Computed values

AgNi2AlO4 (space group I-42m, tetragonal), +2.4% (110) biaxial strain by SevenNet-l3i5 (machine-learned potential) (remark: doubtful: the cells may differ in a second way, such as a distortion that only some of them made, so their differences needn't come from the stated change; without LO-TO splitting) => top optical phonon 657 cm-1
Ta2Ru2CN (space group Pm, monoclinic) by DFT (PBEsol) (remark: without LO-TO splitting) => top optical phonon 655 cm-1
Mg2CuAlSe4 (space group I-42m, tetragonal), +1.5% (100) biaxial strain by HSE06 hybrid DFT (remark: without LO-TO splitting) => top optical phonon 352 cm-1
Lu2ZrO5 (space group C2/c, monoclinic) by DFT (PBEsol) (remark: without LO-TO splitting) => top optical phonon 697 cm-1
KYSTe (space group R3m, rhombohedral) by r2SCAN meta-GGA (remark: without LO-TO splitting) => top optical phonon 239 cm-1
TiPt6Pd (space group P4/mmm), -2% biaxial strain in the (001) plane by r2SCAN meta-GGA (remark: without LO-TO splitting) => top optical phonon 213 cm-1
BaZrS3 (barium zirconium trisulfide) (space group C2/m, monoclinic) by PET-OMAD-S (machine-learned potential) (remark: without LO-TO splitting) => top optical phonon 356 cm-1
CuIn2PSe2 (space group I-4m2) by r2SCAN meta-GGA (remark: without LO-TO splitting) => top optical phonon 315 cm-1
MgFeNi2C (space group P4/mmm, tetragonal) by r2SCAN meta-GGA (remark: doubtful; without LO-TO splitting) => top optical phonon 600 cm-1
MgLaCo2P2 (space group P-3m1, trigonal) by HSEsol (remark: without LO-TO splitting) => top optical phonon 422 cm-1
La2CuO4 (lanthanum copper oxide) (space group Cmce, orthorhombic) by MACE-MPA-0 (machine-learned potential) (remark: without LO-TO splitting) => top optical phonon 593 cm-1; vs observed: highest zone-centre phonon = 684 cm⁻¹ (10 K, infrared reflectance with Kramers-Kronig analysis)
alpha′-Ag3In (space group Pm-3m), +3.6% shear strain between [110] and [001] by HSE06 hybrid DFT (remark: without LO-TO splitting) => top optical phonon 148 cm-1
Cs2CdS2 (space group Ibam, orthorhombic), -0.8% (010) biaxial strain by r2SCAN meta-GGA (remark: without LO-TO splitting) => top optical phonon 272 cm-1
AgTaO3 (silver tantalate) (space group C2/m, monoclinic), -0.8% (010) biaxial strain by r2SCAN meta-GGA (remark: without LO-TO splitting) => top optical phonon 932 cm-1
ordered Hg0.5Zn0.5Se (space group Cm, monoclinic), at p = 1 GPa by r2SCAN meta-GGA (remark: without LO-TO splitting) => top optical phonon 219 cm-1
MgAgIn (space group F-43m, cubic) by r2SCAN meta-GGA (remark: without LO-TO splitting) => top optical phonon 194 cm-1